{"compound": "Ba1 Mg2 O3", "space_group": "Immm, orthorhombic", "system": "-0.75% biaxial strain in the (010) plane", "method": "MACE-MPA-0 (machine-learned potential)", "average volume per atom [Å³/atom]": 14}
{"compound": "Sc2SbS", "space_group": "P-6m2", "method": "DFT (LDA)", "average volume per atom [Å³/atom]": 20}
{"compound": "MnP-type platinum monogermanide", "space_group": "Pnma, orthorhombic", "system": "+0.75% biaxial strain in the (100) plane", "method": "r²SCAN+SOC", "average volume per atom [Å³/atom]": 16, "experiment": "unstrained PtGe (Pnma): volume 16.08 Å³/atom (diffraction)"}
{"compound": "PdSe2 (palladium diselenide)", "space_group": "Pbca, orthorhombic", "system": "-1% uniaxial strain along [100]", "method": "DFT (r2SCAN)", "average volume per atom [Å³/atom]": 20, "experiment": "unstrained PdSe2 (Pbca): volume 21.20 Å³/atom (diffraction)"}
{"compound": "Pd6 Sc4 Ti1 V1", "space_group": "C2/m, monoclinic", "method": "DFT-PBEsol", "average volume per atom [Å³/atom]": 17}
{"compound": "ScIn2AuO6", "space_group": "P-1", "method": "MACE-MPA-0 (machine-learned potential)", "average volume per atom [Å³/atom]": 13}
{"compound": "Al3 Ga1 N4", "space_group": "Amm2, orthorhombic", "system": "+2% uniaxial strain along [100]", "method": "DFT-PBEsol", "average volume per atom [Å³/atom]": 11}
{"compound": "CdAlAsSe", "space_group": "R3m", "method": "mBEEF", "average volume per atom [Å³/atom]": 26}
{"compound": "Co2 Pd1 Pt1 Si2", "space_group": "P4mm, tetragonal", "system": "+0.75% uniaxial strain along [110]", "method": "DFT (r2SCAN)", "average volume per atom [Å³/atom]": 13}
{"compound": "Pd1 Sn2", "space_group": "Fm-3m, cubic", "system": "-3% uniaxial strain along [001]", "method": "revTPSS", "average volume per atom [Å³/atom]": 22, "experiment": "unstrained Pd1 Sn2 (I41/acd): volume 21.37 Å³/atom (diffraction)"}
{"compound": "Al3 As3 Ga1 P1", "space_group": "Pmm2, orthorhombic", "method": "DFT-PBEsol", "average volume per atom [Å³/atom]": 22}
{"compound": "NbWSSe3", "space_group": "P3m1", "system": "+0.8% biaxial strain in the (0001) plane", "method": "HSE06+D3(BJ)", "average volume per atom [Å³/atom]": 19}
{"compound": "Cs1 Li1 S2", "space_group": "Imm2, orthorhombic", "method": "AM05", "average volume per atom [Å³/atom]": 36}
{"compound": "pyrochlore calcium pyrotantalate", "system": "at 7.5 GPa", "method": "DFT (r2SCAN)", "average volume per atom [Å³/atom]": 12, "experiment": "Ca2Ta2O7 (Fd-3m) at ambient pressure: volume 12.67 Å³/atom (diffraction)"}
{"compound": "Al2 As3 Ga1 In1 Sb1", "space_group": "Cm, monoclinic", "method": "MACE-MPA-0 (machine-learned potential)", "average volume per atom [Å³/atom]": 21}
{"compound": "Rh3 V2", "space_group": "Immm, orthorhombic", "method": "DFT (r2SCAN)", "average volume per atom [Å³/atom]": 14}
{"compound": "AlN", "space_group": "F-43m", "system": "-1% uniaxial strain along [111]", "method": "DFT-PBEsol", "average volume per atom [Å³/atom]": 10, "experiment": "unstrained AlN (P63mc): volume 10.43 Å³/atom (diffraction)"}
{"compound": "Al1 As4 In3", "space_group": "R3m, rhombohedral", "method": "LDA+SOC", "average volume per atom [Å³/atom]": 26}
{"compound": "Hg2 Pb2 Se1 Te3", "space_group": "R-3m, rhombohedral", "method": "DFT (LDA)", "average volume per atom [Å³/atom]": 28}
{"compound": "Hf1 Se1", "space_group": "I41md, tetragonal", "method": "hybrid DFT (HSE06)", "average volume per atom [Å³/atom]": 19}
{"compound": "Ba1 Ga2 Mg1 Zn1", "space_group": "I-4m2, tetragonal", "method": "hybrid DFT (HSE06)", "average volume per atom [Å³/atom]": 24}
{"compound": "In1 Sr2", "space_group": "I4/mmm, tetragonal", "method": "DFT (r2SCAN)", "average volume per atom [Å³/atom]": 41}
{"compound": "HfRuSn", "space_group": "F-43m", "method": "DFT (LDA)", "average volume per atom [Å³/atom]": 20}
{"compound": "Be1 Cd1 Se4 Zn2", "space_group": "P-42m, tetragonal", "method": "DFT-PBEsol", "average volume per atom [Å³/atom]": 22}
{"compound": "Au1 Pt3", "space_group": "Cmmm, orthorhombic", "method": "TM", "average volume per atom [Å³/atom]": 16}
{"compound": "Nb3Au", "space_group": "Pm-3n", "method": "DFT (r2SCAN)", "average volume per atom [Å³/atom]": 18, "experiment": "volume 17.66 Å³/atom (diffraction)"}
{"compound": "MgZn2Te3", "space_group": "P-3m1", "method": "DFT (r2SCAN)", "average volume per atom [Å³/atom]": 25}
{"compound": "rock-salt yttrium nitride", "system": "+0.5% biaxial strain in the (001) plane", "method": "vdW-DF", "average volume per atom [Å³/atom]": 15, "experiment": "unstrained YN (Fm-3m): volume 14.50 Å³/atom (diffraction)"}
{"compound": "Ba1 Cu1 Sr2", "space_group": "P4mm, tetragonal", "method": "DFT-PBEsol", "average volume per atom [Å³/atom]": 39}
{"compound": "Ag1 Ca2 Sn1", "space_group": "Fm-3m, cubic", "method": "DFT (LDA)", "average volume per atom [Å³/atom]": 24}
{"compound": "CaPN", "space_group": "P21/m", "method": "PET-OMAD-S (machine-learned potential)", "average volume per atom [Å³/atom]": 16}
{"compound": "O8 Ta2 Zn3", "space_group": "Cmce, orthorhombic", "method": "DFT (r2SCAN)", "average volume per atom [Å³/atom]": 12, "experiment": "O8 Ta2 Zn3 (C2/c): volume 12.26 Å³/atom (diffraction)"}